Simulation summary

- BaMn2N3 (Cmcm): r2SCAN meta-GGA calculated band gap 0.00 eV
- F4 Xe1 (I4/m, tetragonal), at 4 GPa: rVV10 hole mass (harmonic mean over directions) 2.134 m_e, shear modulus (Hill average) 19.71 GPa, Young's modulus (Hill average) 51.73 GPa, elastic constant C11 90.11 GPa, elastic constant C12 40.17 GPa
- Cu3 Se4 Ta1 (I-42m, tetragonal): DFT-LDA calculated band gap 0.40 eV; vs observed: Cu3 Se4 Ta1 (P-43m): band gap 2.35 eV
- Al5 Pd1 Y1 (P4/mmm, tetragonal), +0.5% uniaxial strain along [100]: r2SCAN meta-GGA density of states within about 0.2 eV of the Fermi level 0.288 states/eV per atom, energy relative to the unstrained cell 0.260 meV/atom, uniaxial stress, positive in tension 0.914 GPa
- ZnHfN2 (I41/amd): RS-DDH calculated band gap 1.88 eV
- Au4 Cu5 Ta1 (C2/m, monoclinic): DFT (PBEsol) density of states within about 0.2 eV of the Fermi level 0.313 states/eV per atom
- S6 Ti1 W2 (P-6m2, hexagonal): rVV10 (remark: without LO-TO splitting) highest zone-center phonon 404 cm⁻¹
- As4 Ga3 In4 P3 (R3m, rhombohedral), at 4.5 GPa: r2SCAN meta-GGA volume 23.4 Å³ per atom
- Fe1 Ni4 Pt4 Ru1 (P4mm, tetragonal), +0.75% biaxial strain in the (110) plane: r2SCAN meta-GGA magnetic moment 0.78 μB per atom
- Mn4 Pb1 Se2 Te3 (I-4m2, tetragonal): r2SCAN meta-GGA largest spin moment on one atom 4.486 μB
- Ba1 Cl4 Sr1 (P4/mmm, tetragonal): HSE06 hybrid DFT calculated smallest direct gap 6.485 eV
- Pt2Cu2Zn (R-3m): PET-OMat-S (machine-learned potential) shear modulus (Hill average) 60.75 GPa, Young's modulus (Hill average) 162.5 GPa, elastic constant C11 289.8 GPa, elastic constant C12 115.6 GPa, elastic constant C13 109.5 GPa, elastic constant C33 255.5 GPa
- Ag6 Ga1 Mg5 (Immm, orthorhombic): HSE06 hybrid DFT density of states within about 0.4 eV of the Fermi level 0.238 states/eV per atom
- Ga1 Hf4 In1 (Cmmm, orthorhombic): HSE06 hybrid DFT calculated band gap 0.00 eV
- Au5 Ta3 (P4/mmm, tetragonal): SevenNet-0 (machine-learned potential) shear modulus (Hill average) 22.20 GPa, Young's modulus (Hill average) 64.21 GPa, elastic constant C11 198.8 GPa, elastic constant C12 192.8 GPa, elastic constant C13 182.0 GPa, elastic constant C33 306.8 GPa
- Ga2 Np1 (Fd-3m, cubic): DFT (PBEsol) (remark: without LO-TO splitting) highest zone-center phonon 268 cm⁻¹